Within HSE06, Y2MgS4 (Cmc21, orthorhombic) is found to have a volume per atom of 21.5 Å3/atom. Within r2SCAN, HfCo4Sn (F-43m, cubic) is found to have a volume per atom of 13.7 Å3/atom. CsCdTl3 (I4mm, tetragonal) was studied in r2SCAN, where its volume per atom equals 35.6 Å3/atom. Within PBE, YBeBN (P4/nmm, tetragonal) is found to have a volume per atom of 11.0 Å3/atom. LaO(OH) (Pmn21) was studied in r2SCAN+D4, where its volume per atom equals 13.1 Å3/atom. EuTl (Pm-3m, cubic) was studied in r2SCAN, where its volume per atom equals 31.1 Å3/atom. Within PBE, FeRh8 (P-3m1, trigonal) is found to have a volume per atom of 13.9 Å3/atom. MoS2 (Cm) was studied in PBE, where its volume per atom equals 21.5 Å3/atom. Experiment gives MoS2 (R3m) a volume of 17.73 Å³/atom (diffraction). Rb2CrBr4 (Cmce, orthorhombic) was studied in r2SCAN+rVV10, where its volume per atom equals 33.1 Å3/atom. Within r2SCAN+rVV10, TaVO4 (P21/c, monoclinic) is found to have a volume per atom of 11.0 Å3/atom. Cu2TiAl (I4/mmm, tetragonal) was studied in r2SCAN, where its volume per atom equals 13.4 Å3/atom. Experimentally, Cu2TiAl (Fm-3m) has a volume of 13.66 Å³/atom (diffraction). GdSiB (P-6m2, hexagonal) was studied in PBE, where its volume per atom equals 15.4 Å3/atom. Within LDA, YSbO4 (P2/c, monoclinic) is found to have a volume per atom of 12.1 Å3/atom. Li3Fe2SnO6 (P-1, triclinic) was studied in r2SCAN+U, where its volume per atom equals 9.7 Å3/atom. CsPbBiBr6 (P312, trigonal) was studied in r2SCAN+rVV10, where its volume per atom equals 42.0 Å3/atom. TlY2Cl7 (P1, triclinic) was studied in HSE06, where its volume per atom equals 30.5 Å3/atom. Within r2SCAN+U, quadruple perovskite TbCu3Fe4O12 is found to have a volume per atom of 10.0 Å3/atom. Experimentally, it has a volume of 9.81 Å³/atom (300 K, diffraction). Within r2SCAN+U, paratellurite (TeO2) (no spin) is found to have a volume per atom of 15.1 Å3/atom. Experimentally, TeO2 (P41212) has a volume of 14.70 Å³/atom (diffraction). Within PBE, Ba2BiInS5 (Cmc21, orthorhombic) is found to have a volume per atom of 28.1 Å3/atom. Measurements on it find a volume of 27.36 Å³/atom (293 K, diffraction). Within r2SCAN, EuZrSiO5 (C2/c) is found to have a volume per atom of 13.4 Å3/atom. Within PBE, Na2V3O6 (C2/m, monoclinic) is found to have a volume per atom of 10.9 Å3/atom. V2Si2O9 (P-3m1, trigonal) was studied in PBE, where its volume per atom equals 17.9 Å3/atom. Within PBE, Tl10SeI8 (P1) is found to have a volume per atom of 46.4 Å3/atom. ZrTiCr2Ge2 (P-62m) was studied in r2SCAN, where its volume per atom equals 16.0 Å3/atom. Within r2SCAN, Ca2FeTiO6 (P-1, triclinic) is found to have a volume per atom of 10.9 Å3/atom. ReIrSi3 (Pcca, orthorhombic) was studied in r2SCAN, where its volume per atom equals 14.3 Å3/atom. Within r2SCAN+U, LaAc3Fe4O12 (P42/nmc, tetragonal) is found to have a volume per atom of 12.6 Å3/atom. Cs2PbSnI6 (P-3m1, trigonal) was studied in HSE06, where its volume per atom equals 50.2 Å3/atom. Within r2SCAN+D4, Hg7Al2Cl8 (P-1, triclinic) is found to have a volume per atom of 27.4 Å3/atom. LaY2GaO6 (Cmc21, orthorhombic) was studied in r2SCAN, where its volume per atom equals 14.1 Å3/atom. Within r2SCAN, La2Ni15Rh2 (R-3m, rhombohedral) is found to have a volume per atom of 13.1 Å3/atom. Fe3Sb2S4 (P21/c) was studied in PBE, where its volume per atom equals 16.1 Å3/atom.